DFT (PBEsol) predicts that InGa$_2$As$_3$ (P3m1) (ε$_{biax}$ = +1.6% in the (10-10) plane) has a cell length c of 10.25 Å, a theoretical density of 5.293 g/cm3, an avg. NN distance r$_{NN}$ of 2.499 Å, a distance from arsenic to the closest atom in its first coordination shell of 2.470 Å, a largest As–ligand distance in the first coordination shell of 2.660 Å and a perpendicular strain ε$_⊥$ along the (10-10) normal of -1.069 %. rev-vdW-DF2 gives galena (PbS) (Fm-3m) an atomic volume of 26.6 Å³ per atom. Experimentally, it has a volume of 26.06 Å³/atom (250 K, diffraction). RPBE predicts that Ru (Fm-3m) has an atomic volume of 14.0 Å³ per atom. When Ru (P63/mmc) is measured, the volume is 13.55 Å³/atom (diffraction). MACE-MPA-0 (machine-learned potential) predicts that Re$_2$FeCu (Pmm2) (-1.2% uniaxial strain parallel to [001]) has an atomic volume of 13.3 Å³ per atom.